Computed values

[PET-MAD-S 1.6 (machine-learned potential)] monoclinic Au4AgSb [C2/m, No. 12] (remark: doubtful: it relaxed to a cell whose proportions differ from the given one's by over 8%; without LO-TO splitting): top optical phonon = 128 cm-1
[MACE-MPA-0 (machine-learned potential)] tetragonal U2PtC2 [I4/mmm, No. 139] (remark: without LO-TO splitting): top optical phonon = 514 cm-1
[PET-OMat-S+D3(BJ) (machine-learned potential)] C8H10 [Pbca], -4.5% biaxial strain in the (100) plane (remark: doubtful: it relaxed to a cell whose proportions differ from the given one's by over 8%; without LO-TO splitting): top optical phonon = 3362 cm-1
[AM05] tetragonal Pd2AuAl [P4/mmm, No. 123] (remark: without LO-TO splitting): top optical phonon = 330 cm-1
[HSE06+D3(BJ)] triclinic C6H16Cu2N2O12 [P-1, No. 2], under an applied pressure of 1 GPa (remark: without LO-TO splitting): top optical phonon = 3607 cm-1
[PBEsol] MoMnGaC [P-3m1] (remark: without LO-TO splitting): top optical phonon = 684 cm-1
[SevenNet-l3i5+D3(BJ) (machine-learned potential)] trigonal Mg2GeO4 [P-3m1, No. 164] (remark: without LO-TO splitting): top optical phonon = 769 cm-1; vs experimental value: Mg2GeO4 (Fd-3m): highest zone-centre phonon = 777 cm⁻¹ (powder, Raman)
[PBEsol] monoclinic TaWV2C4 [C2/m, No. 12] (remark: without LO-TO splitting): top optical phonon = 720 cm-1
[BEEF-vdW] hexagonal ordered YTe0.5S0.5 [P6_3/mmc, No. 194] (remark: without LO-TO splitting): top optical phonon = 302 cm-1
[PBEsol] rhombohedral Li6UO6 [R-3m, No. 166], biaxial ε∥ = +1%, (0001) plane (remark: without LO-TO splitting): top optical phonon = 701 cm-1
[MACE-MPA-0 (machine-learned potential)] rhombohedral PtCo2Ge4 [R-3m, No. 166] (remark: without LO-TO splitting): top optical phonon = 249 cm-1
[PBEsol] WMoS3Se, sheet (remark: without LO-TO splitting): top optical phonon = 444 cm-1